Formula  Symmetry  Case  Theory  Remark  Result  experiment
lutetium gallium oxide LuGa₃O₆  R3  -  HSE06@PBE  -  computed direct band gap 4.432 eV  -
indium sulfide In₆S₇  P2₁/m  -  HSEsol  -  computed direct band gap 0.601 eV  band gap 0.75 eV (intrinsic dark conductivity)
yttrium indium gallium oxide Y₂InGaO₆  P6̄m2  +2% (0001) biaxial strain, out-of-plane dimension fixed  PBE0@PBE  -  computed direct band gap 4.757 eV  -
HfGeO₄  Cmmm  -  HSEsol  -  computed direct band gap 3.098 eV  -
gallium aluminum antimonide GaAlSb₂  P3m1  -  GW (G0W0 from PBE)  -  computed direct band gap 0.933 eV  -
InAl2GaS6  R3  +3.6% biaxial strain in the (11-20) plane, other dimensions held  HSE06@PBE  -  computed direct band gap 2.237 eV  -
Sn3GeO4  Cm  -  HSE06@PBE  -  computed direct band gap 2.481 eV  -
4H-SiC  -  +1.6% (112̄0) biaxial strain, out-of-plane dimension fixed  DFT-HSE06  -  computed direct band gap 4.289 eV  unstrained SiC (3C, F-43m): smallest direct gap 6.0 eV (298 K)
Cd₄SSeTe₂  P4̄2m  -  r2SCAN0  -  computed direct band gap 2.223 eV  -
wurtzite BN  -  (0001)-plane biaxial strain: -3%  PBE0@PBE  -  computed direct band gap 10.28 eV  BN (hexagonal layered, P63/mmc): smallest direct gap 6.36 eV (film, 300 K, photocurrent excitation spectroscopy)
titanium ruthenium oxide TiRuO₃  R3c  5 GPa  revPBE  -  computed direct band gap 0.344 eV  -
barium strontium oxide Ba₄SrO₅  I4/mmm  -  DFT-HSE06  -  computed direct band gap 3.525 eV  -
cubic KAlO₂  -  at the lattice parameters of RbAlO₂  DFT-r2SCAN  -  computed direct band gap 3.657 eV  -
SnPbSTe  R3m  4.5 GPa  rev-vdW-DF2  doubtful: the gap is so narrow that the bands may be crossed or inverted  computed direct band gap 0.146 eV  -
ZnGeN₂  R3̄m  (101̄0)-plane biaxial strain: +1%  DFT-r2SCAN  -  computed direct band gap 1.339 eV  unstrained ZnGeN2 (Pna21): band gap 3.42 eV (powder)
BaPbTi2O6  Fm-3m  -  DFT-HSE06  -  computed direct band gap 3.224 eV  -
AlB5N6  P-6m2  -  PBE+D3(BJ)  -  computed direct band gap 2.620 eV  -
rubidium tantalum niobium oxide Rb₂TaNbO₆  Fm3̄m  at the lattice parameters of K₂TaNbO₆  PBE0  -  computed direct band gap 3.826 eV  -
lanthanum yttrium aluminum oxide LaYAl₂O₆  R32  (0001)-plane biaxial strain: -2.4%  PBE0@PBE  -  computed direct band gap 7.202 eV  -
Al₄TeSeS₂  P3m1  -  r2SCAN+D3(BJ)  -  computed direct band gap 1.762 eV  -
BaAlGeH  P3m1  -2.25% uniaxial strain along [0001], other dimensions held  DFT-PBEsol  -  computed direct band gap 1.182 eV  -
GeSiO₄  P4̄2₁m  (100)-plane biaxial strain: -2.4%  DFT-PBEsol  -  computed direct band gap 3.353 eV  -
cubic spinel Ge₃N₄  -  -  LAK  -  computed direct band gap 3.216 eV  -
ilmenite-type MgSnO₃  R3̄  -  PBE0@PBE  -  computed direct band gap 5.310 eV  -
rhombohedral FeF3  R-3c  +3.38% shear strain between [11-20] and [1-100]  r2SCANh  -  computed direct band gap 4.400 eV; largest local spin magnetic moment μ_spin 4.304 μ_B  unstrained FeF3 (rhombohedral, R-3c): ordered moment 4.45 μB (for Fe, neutron diffraction)
Ga₂Al₂P₃As  Pm  (100)-plane biaxial strain: +3.6%  HSE06@PBE  -  computed direct band gap 1.607 eV  -
GaAlPSb  R3m  -  DFT-PBEsol  -  computed direct band gap 0.409 eV  -
cubic PbTiO₃  -  optimized from Pm-3m input geometry  PBEsol0  -  computed direct band gap 3.398 eV  -
InBN₂  R3m  -  GW (G0W0 from PBE)  -  computed direct band gap 1.517 eV  -
P₂O₃  Pccn  -  PBE+D4  -  computed direct band gap 1.954 eV  -
Al₄PAs₃  Amm2  (001)-plane biaxial strain: +2.25%  GW (G0W0 from PBEsol)  -  computed direct band gap 1.738 eV  -
Mo2S3Se  Pmm2  +2.4% biaxial strain in the (010) plane  HSE06@PBE  -  computed direct band gap 1.509 eV  -